First-principles data

At the DFT-r2SCAN level, NiNbSi<sub>3</sub> (Cmmm) shows a V/N of 14 Å3/atom.

At the r2SCAN+rVV10 level, BFO (BiFeO<sub>3</sub>) (P4mm) (+1.2% [110] uniaxial strain) shows a net magnetic moment μ of 0.0 μB per atom. In experiments on BiFeO3 (perovskite), the saturation moment per atom is 0.01 μB (in a saturating field, 5 K, weak ferromagnetism of canted antiferromagnet, epitaxial film, SQUID magnetometry).

At the AM05 level, CuYSi (P4/nmm) (under 1.5 GPa pressure) shows a V/N of 18 Å3/atom. Experimentally, CuYSi (P63/mmc) at ambient pressure has a volume of 18.49 Å³/atom (diffraction).

According to MS2, LiNbWO6 (P-421m) (remark: doubtful) has a conduction-band effective mass of 0.84 m0.

At the DFT-r2SCAN level, Ca4Ni4AlCd (Pmmm) (on the lattice of Ca4Pt4AlCd) shows a calculated bandgap of 0.0 eV.

At the DFT (LDA) level, NiPdMn<sub>2</sub>Sb<sub>2</sub> (R3m) (+2% (0001) biaxial strain) shows a density of states within about 0.2 eV of the Fermi energy of 0.269 states/eV per atom, a spin polarization near the Fermi level of 85.76 % and a largest on-site spin moment of 3.612 μ_B.

At the MN15-L level, BiLa<sub>4</sub>Te<sub>3</sub> (Cmmm) shows a density of states within about 0.2 eV of the Fermi energy of 0.536 states/eV per atom.

According to DD-r2SCANH, Cu<sub>3</sub>ClI<sub>2</sub> (Imm2) has a calculated E<sub>g</sub>^dir of 2.664 eV.

According to DFT-PBEsol, Ti7Fe4Co2 (C2/m) has a shortest Fe–neighbor distance in the first coordination shell of 2.347 Å and a longest Fe–neighbour distance in the first coordination sphere of 2.913 Å.

At the DFT-HSE06 level, Cu<sub>4</sub>O<sub>3</sub> (I4<sub>1</sub>/amd) shows a largest on-site spin moment of 0.725 μ_B. In the lab, it shows an ordered moment of 0.46 μB (single crystal, for Cu, single-crystal neutron diffraction).

At the DFT-PBEsol level, ZnMg<sub>2</sub>O<sub>3</sub> (I4/mmm) (-0.5% (100) biaxial strain) shows a conduction-band effective mass of 0.29 m0.

At the DFT-HSE06 level, Fe<sub>2</sub>CaSi<sub>2</sub> (I4/mmm) (-3% [001] uniaxial strain) shows a calculated bandgap of 0.0 eV.

At the DFT-HSE06 level, Na$_2$ScSbSe$_2$S$_2$ (P2/m) shows a V/N of 23 Å3/atom.

According to DFT-PBEsol, Au<sub>2</sub>Rh<sub>2</sub>Ca<sub>4</sub>CN (I4/mmm) (same cell size and shape as Sr<sub>4</sub>Rh<sub>2</sub>Au<sub>2</sub>CN) has a density of states within about 0.2 eV of the Fermi energy of 0.307 states/eV per atom, a VRH shear modulus G of 29.19 GPa, a Young's modulus E in the Hill approximation of 72.56 GPa, an elastic constant C<sub>11</sub> of 65.48 GPa, an elastic constant C<sub>12</sub> of 13.96 GPa and an elastic constant C<sub>13</sub> of 16.79 GPa.

According to DFT (LDA), Al<sub>4</sub>InP<sub>2</sub>As<sub>3</sub> (I-4m2) (remark: without LO-TO splitting) has an ω<sub>max</sub>(Γ) of 443 cm-1.

At the DFT-r2SCAN level, Li2V2SeTe3 (P3m1) (at 4 GPa) shows a VRH shear modulus G of 44.92 GPa, a Young's modulus E in the Hill approximation of 111.5 GPa, an elastic constant C<sub>11</sub> of 140.3 GPa, an elastic constant C<sub>12</sub> of 42.58 GPa and an elastic constant C<sub>13</sub> of 42.81 GPa.